Simulation summary

compound	symmetry	case	functional	remark	result	observed
orthorhombic Bi1 In1 Sn1	Pnma	-	r2SCAN	-	lattice constant a 9.687 Å; unit-cell parameter b 3.273 Å; cell parameter along the c axis 11.14 Å; density 8.323 g/cm³; mean NN distance 3.185 Å; shortest center-to-vertex distance in the Bi coordination polyhedron 3.141 Å	-
TiBi2RuO6	R3	-	PBEsol	-	elastic Debye temperature θD 381.7 K	-
ScMnAsO	P4/nmm	spins up-up-down-down	HSE03	-	theoretical band-gap energy 0.0 eV	-
Mg4MnCd3S4Te4	Cm	+3% uniaxial strain along [010]	MACE-MPA-0+D3(BJ) (machine-learned potential)	-	E_strained − E_unstrained 3.224 meV per atom; uniaxial stress (tension positive) 1.215 GPa	-
monoclinic Ca1 Ga2 La2 Ni4	C2/m	+0.75% shear deformation between [001] and [010]	r2SCAN	-	mean NN distance 2.571 Å; shortest center-to-vertex distance in the Ga coordination polyhedron 2.374 Å; largest Ga–ligand distance in the first coordination shell 2.535 Å	-
tetragonal Au1 Ga1 Pd1 Pt1	P4mm	-	r2SCAN	-	mean atomic volume 15 Å^3/atom	-
rhombohedral Hg2 Se1 Sn2 Te3	R-3m	in the unit cell of Pb2Hg2SeTe3	r2SCAN	-	mean NN distance 3.063 Å; avg. NN distance at the Sn site (6 neighbors) 3.154 Å	-
tetragonal Al3 Mo2	I4/mmm	pressure: 4.5 GPa	LDA	-	mean atomic volume 14 Å^3/atom	-
tetragonal Ag2 Ba1 Ge1 Se4	I-42m	-	r2SCAN	-	mean atomic volume 27 Å^3/atom	Ag2 Ba1 Ge1 Se4 (I222): volume = 26.44 Å³/atom (diffraction)
orthorhombic Cd3 Ti5	Cmmm	-	r²SCAN+SOC	-	electronic density of states near the Fermi level (within about 0.2 eV) 1.081 states/eV per atom	-
trigonal Ba3 Fe2 O9 Pb1	P-3m1	-	HLE17	not the ground state	magnetic moment per atom 0.5 μ_B/atom	-
orthorhombic Cd1 Pb1 S3 Sn1	Imm2	-	HSE06	doubtful: it includes the strain energy of another functional's geometry	formation enthalpy -0.5 eV per atom	-